DFT results

Formula & Space group & Method & Result & experiment \\
\hline
Sc7Pd2TeSe & Imm2 & r2SCAN & E_form -0.9 eV atom⁻¹ & - \\
WCo3 & P-6m2 & r2SCAN & E_form 0.3 eV atom⁻¹ & - \\
BaSrPt10 & Pmmm & r2SCAN & absorption cross section per unit volume of a small sphere in water from 400 to 700 nm 15 μm²/μm³; absorption cross section per unit volume of a small sphere in water from 700 to 1350 nm 4.3 μm²/μm³ & - \\
C14H28Co3N6O20P4 & P-1 & r2SCAN+rVV10 & C 2p orbital occupancy per atom 2.5; occupied C 2p band centre relative to the VBM -6.94 eV; P 3p orbital occupancy per atom 1.2; occupied P 3p band centre relative to the VBM -6.79 eV; O 2p orbital occupancy per atom 4.9; occupied O 2p band centre relative to the VBM -4.95 eV & - \\
BaSrRh2Ge2 & P4mm & r2SCAN+rVV10 & C11 109 GPa; C12 38.0 GPa; C13 17.4 GPa; C33 24.5 GPa; C44 15.5 GPa; C66 59.5 GPa & - \\
BaCaCuAl & R3m & r2SCAN+rVV10 & absorption cross section per unit volume of a small sphere in water from 400 to 700 nm 51 μm²/μm³; absorption cross section per unit volume of a small sphere in water from 700 to 1350 nm 5.6 μm²/μm³ & - \\
MnTi5Se10 & P-1 & r2SCAN & average atomic basin volume of manganese from Bader analysis 11.8 Å³; average atomic basin volume of titanium from Bader analysis 9.8 Å³; average atomic basin volume of selenium from Bader analysis 28.8 Å³ & - \\
La5Pd2Ge2 & Cmce & r2SCAN & Ge 4s orbital occupancy per atom 1.4; centroid of the occupied Ge 4s PDOS (E_F = 0) -7.92 eV; Ge 4p orbital occupancy per atom 2.8; centroid of the occupied Ge 4p PDOS (E_F = 0) -1.80 eV & - \\
Rb3Ca2SnCl9 & P-3m1 & r2SCAN+rVV10 & m_e* 0.93 m0 & - \\
Cs2K2RuO4 & C2/m & r2SCAN & O 2p orbital occupancy per atom 5.0; occupied O 2p band centre relative to the VBM -2.57 eV & - \\
Sr2Al6O11 & Pnnm & r2SCAN shifted to the HSE06 gap & static refractive index n(0) 1.67; clamped-ion dielectric permittivity ε(∞) 2.78; index of refraction at 589 nm 1.68; long-wavelength birefringence 0.012; birefringence at a wavelength of 589 nm 0.013; Abbe number (ν_d) 66 & - \\
ScGeMoO6 & P4_2nm & HSE06 & maximum absolute site-projected moment within Mo spheres 0.52 μB & - \\
CsBiS2 & R-3m & HSE06 & theoretical E_gap 2.0 eV & CsBiS2 (β, CsSbS2 type, P21/c): band gap = 1.43 eV \\
NbMo2Si6 & C222 & r2SCAN & ρλ along the worst axis 52.5 ×10⁻¹⁶ Ω m² & - \\
YbNi2H6 & P6/mmm & r2SCAN & absorption cross section per unit volume of a small sphere in water from 400 to 700 nm 17 μm²/μm³; absorption cross section per unit volume of a small sphere in water from 700 to 1350 nm 19 μm²/μm³ & - \\
BiCrF5 & C2/c & r2SCAN+U & E_form -2.6 eV atom⁻¹ & - \\
TlCrCl3 & Pnma & r2SCAN+U+rVV10 & hole effective mass along the b axis 1.6 m0 & - \\
CaNi12B6 & R-3m & r2SCAN & volume per atom 10 A^3/atom & volume = 10.22 Å³/atom (diffraction) \\
CaMg5Se6 & C2/m & r2SCAN & conduction-band effective mass along the [10−1] axis 0.34 m0; conduction-band effective mass along the [101] axis 0.37 m0; electron effective mass along b 0.44 m0 & - \\
CeSe4Br6 & P-1 & r2SCAN+rVV10 shifted to the HSE06 gap & static refractive index n(0) 2.67; clamped-ion dielectric permittivity ε(∞) 7.15; index of refraction at 589 nm 2.85; long-wavelength birefringence 0.644; birefringence at a wavelength of 589 nm 1.139; absorption threshold for vertical transitions at α = 1 μm⁻¹ 1.55 eV & - \\
C10H16N4O2 & P-1 & r2SCAN+rVV10 shifted to the HSE06 gap & index of refraction at 27° to the a-axis for a wavelength of 589 nm 1.55; principal refractive index at 589 nm (59° from b) 1.75; principal refractive index at 589 nm (39° from b) 1.82 & - \\
CuAgZn5 & P4/mmm & r2SCAN & E_form 0.0 eV atom⁻¹ & - \\
Zr2MnNi9 & P4/mmm & r2SCAN & incompressibility 183 GPa & - \\
Ag5Au4Sn & P-1 & r2SCAN & nearest-neighbour Ag–Au distance 2.89 angstrom; d_NN(Ag–Ag) 2.91 angstrom; nearest-neighbour Au–Sn distance 2.91 angstrom & - \\